EuPdGe₃ in I4mm, No. 107; DFT (r2SCAN); maximum ρλ over the transport axes 31.8 ×10⁻¹⁶ Ω m²
RbCeZn2Br8 in R-3; r2SCAN+U shifted to the HSE06 gap; energy at which direct absorption first reaches 1 per micrometre 5.06 eV; calculated blueshift of the absorption onset from the bandgap 0.90 eV; energy at which direct absorption first reaches 10 per micrometre 5.98 eV; absorption coefficient at 589 nm from direct transitions 0.00 per μm; ideal solar cell efficiency for a 0.5 μm thick absorber with direct absorption only 0.0 %
Ca₅Pt₂Sn₅ in C2/m, No. 12; DFT (r2SCAN); electronic density of states at the Fermi level N(E_F) 0.52 per eV per atom
PtSnS in Pca21; GW (G₀W₀@r2SCAN); QP weight at the VBM 0.78; quasiparticle weight at the conduction band minimum 0.78
Sc₄CoPdCu₂ in R3̄m, No. 166; DFT (r2SCAN); electronic density of states at the Fermi level N(E_F) 0.63 per eV per atom
vacancy-ordered double perovskite Rb₂TeCl₆; r2SCAN+rVV10; electric field gradient V_zz at Rb 0.00 ×10²¹ V/m²; electric field gradient V_zz at Te 0.00 ×10²¹ V/m²; electric field gradient V_zz at Cl 15.2 ×10²¹ V/m²; EFG asymmetry parameter η at the Cl site 0.00; Cl quadrupolar coupling constant C_Q (absolute value) 30.1 MHz; Cl NQR frequency ν_NQR (highest line) 15.0 MHz [observed: quadrupole coupling 30.3 MHz (for Cl, for ³⁵Cl, by solid-state NMR, on a powder)]
Fr₂CaZn₃F₁₂ in R3̄m, No. 166; DFT (r2SCAN); maximum ρλ over the transport axes 443 ×10⁻¹⁶ Ω m²; transport spin polarization -100 %
Rh₅Zn₄Si in P4/mmm, No. 123; DFT (r2SCAN); heat of formation -0.57 eV atom⁻¹
CrNi₂Pt₈ in C2/m, No. 12; DFT (r2SCAN); shortest Ni–Pt distance 2.61 Å; shortest Cr–Pt distance 2.69 Å
Hf₂Pt₉In in P4/mmm, No. 123; DFT (r2SCAN); volume 16.1 Å3/atom
CsAgMnCl₄ in P2₁/m, No. 11; r2SCAN with spin–orbit coupling; magnetic anisotropy constant K 0.0077 MJ/m³; magneto-crystalline anisotropy energy E_MCA 0.0094 meV per magnetic atom
FeAu in P4/mmm, No. 123; DFT (r2SCAN); rigidity modulus 49.6 GPa; modulus of elasticity 135 GPa; Poisson's ratio σ 0.36; ρ_calc 13.9 g/cm³; incompressibility K 159 GPa; universal anisotropy 0.50
NaCeSnCl₆ in P3̄1c, No. 163; r2SCAN+U; modulus of the Ce atomic spin moment with SO coupling 0.98 μB; net spin moment μ_S from a spin-orbit calculation 0.99 μB per formula unit
V₁₂Sn₃Bi in Pmmm, No. 47; DFT (r2SCAN); electronic density of states at the Fermi level N(E_F) 0.83 per eV per atom
Lu₃Mn₃Ga₂Si in P6̄2m, No. 189; DFT (r2SCAN); incompressibility 82 GPa
K₂BaPu₂O₇ in I4/mmm, No. 139; DFT (r2SCAN); hole effective mass in the ab plane 2.3 m_0